Calculated properties

## BeTe (F-43m)
PET-OMAD-S (machine-learned potential) results
lattice thermal conductivity (κxx + κyy + κzz)/3 at 300 K: 88.39 W m-1 K-1
Tr(κL)/3 at 300 K with zero isotopic mass variance: 168.9 W m-1 K-1

## sodium chloride, external pressure of 2 GPa
PET-OMat-S (machine-learned potential) results
remark: doubtful
lattice thermal conductivity (κxx + κyy + κzz)/3 at 300 K: 6.498 W m-1 K-1
Tr(κL)/3 at 300 K with zero isotopic mass variance: 6.609 W m-1 K-1
experiment: NaCl (Fm-3m) at ambient pressure: thermal conductivity 6.4 W/(m K) (300 K)

## B2AsSb (P-4m2), at 12 GPa
PET-OMat-S (machine-learned potential) results
lattice thermal conductivity (κxx + κyy + κzz)/3 at 300 K: 326.1 W m-1 K-1
phonon thermal conductivity perpendicular to the c-axis at 300 K: 365.5 W m-1 K-1
c-axis lattice thermal conductivity at 300 K: 247.3 W m-1 K-1
Tr(κL)/3 at 300 K with zero isotopic mass variance: 397.0 W m-1 K-1

## BeZnS₂ (P-4m2), under uniaxial strain of -2.4% in the [100] direction
PET-OMAD-S (machine-learned potential) results
lattice thermal conductivity (κxx + κyy + κzz)/3 at 300 K: 32.01 W m-1 K-1
phonon thermal conductivity perpendicular to the c-axis at 300 K: 36.41 W m-1 K-1
c-axis lattice thermal conductivity at 300 K: 23.21 W m-1 K-1
Tr(κL)/3 at 300 K with zero isotopic mass variance: 35.74 W m-1 K-1

## galena (PbS) (Fm-3m)
DFT-PBEsol results
lattice thermal conductivity (κxx + κyy + κzz)/3 at 300 K: 2.100 W m-1 K-1
Tr(κL)/3 at 300 K with zero isotopic mass variance: 2.103 W m-1 K-1
experiment: thermal conductivity 3 W/(m K) (300 K, less the electrons' part, quoted experimental lattice conductivity)

## ordered BeTe₀.₅S₀.₅ (P-4m2)
DFT-PBEsol results
lattice thermal conductivity (κxx + κyy + κzz)/3 at 300 K: 50.52 W m-1 K-1
phonon thermal conductivity perpendicular to the c-axis at 300 K: 57.40 W m-1 K-1
c-axis lattice thermal conductivity at 300 K: 36.75 W m-1 K-1
Tr(κL)/3 at 300 K with zero isotopic mass variance: 61.87 W m-1 K-1

## half-Heusler lithium zinc phosphide
DFT-PBEsol results
lattice thermal conductivity (κxx + κyy + κzz)/3 at 300 K: 10.13 W m-1 K-1
Tr(κL)/3 at 300 K with zero isotopic mass variance: 10.35 W m-1 K-1

## CaZn2P2 (P-3m1)
PET-MAD-S 1.6 (machine-learned potential) results
lattice thermal conductivity (κxx + κyy + κzz)/3 at 300 K: 6.421 W m-1 K-1
phonon thermal conductivity perpendicular to the c-axis at 300 K: 7.040 W m-1 K-1
c-axis lattice thermal conductivity at 300 K: 5.184 W m-1 K-1
Tr(κL)/3 at 300 K with zero isotopic mass variance: 6.676 W m-1 K-1
experiment: thermal conductivity 3.3 W/(m K) (295 K, experimental lattice thermal conductivity)

## α-lithium oxide, +1% isotropic strain within the (001) plane
PET-OMAD-S (machine-learned potential) results
lattice thermal conductivity (κxx + κyy + κzz)/3 at 300 K: 15.92 W m-1 K-1
phonon thermal conductivity perpendicular to the c-axis at 300 K: 15.88 W m-1 K-1
c-axis lattice thermal conductivity at 300 K: 15.99 W m-1 K-1
Tr(κL)/3 at 300 K with zero isotopic mass variance: 16.31 W m-1 K-1

## alpha-quartz silica
PET-MAD-S 1.6 (machine-learned potential) results
lattice thermal conductivity (κxx + κyy + κzz)/3 at 300 K: 6.188 W m-1 K-1
phonon thermal conductivity perpendicular to the c-axis at 300 K: 4.761 W m-1 K-1
c-axis lattice thermal conductivity at 300 K: 9.042 W m-1 K-1
Tr(κL)/3 at 300 K with zero isotopic mass variance: 6.202 W m-1 K-1
experiment: thermal conductivity 7.69 W/(m K) (quartz, average over directions), thermal conductivity 6.69 W/(m K) (α-quartz, single crystal, in the basal plane), thermal conductivity 10.4 W/(m K) (along c, 300 K, TPRC recommended value from measurements)

## cubic BAs (F-43m)
PET-MAD-S 1.6 (machine-learned potential) results
lattice thermal conductivity (κxx + κyy + κzz)/3 at 300 K: 1180 W m-1 K-1
Tr(κL)/3 at 300 K with zero isotopic mass variance: 1344 W m-1 K-1
experiment: thermal conductivity 1160 W/(m K) (295 K, time-domain thermoreflectance)

## Rb₂PtC₂ (P-3m1), +3% isotropic strain within the (0001) plane
PET-OMat-S (machine-learned potential) results
lattice thermal conductivity (κxx + κyy + κzz)/3 at 300 K: 3.958 W m-1 K-1
phonon thermal conductivity perpendicular to the c-axis at 300 K: 0.696 W m-1 K-1
c-axis lattice thermal conductivity at 300 K: 10.48 W m-1 K-1
Tr(κL)/3 at 300 K with zero isotopic mass variance: 3.993 W m-1 K-1